DFT results

PET-OMat-S (machine-learned potential) predicts that monoclinic ordered Ga₁.₅Al₀.₅O₃ in Cm (+1.6% biaxial strain in the (001) plane) has a V/N of 11.0 A^3/atom.
PBEsol gives cubic BV in Fm3̄m a V/N of 9.6 A^3/atom. In the lab, BV (Cmcm) shows a volume of 9.16 Å³/atom (295 K, diffraction).
PBEsol gives tetragonal BaHf₂O₆Sr in P4/mmm (+0.75% biaxial strain in the (001) plane) a V/N of 14.2 A^3/atom.
PBE gives hexagonal AlC₂Nb in P6̄m2 a V/N of 12.4 A^3/atom.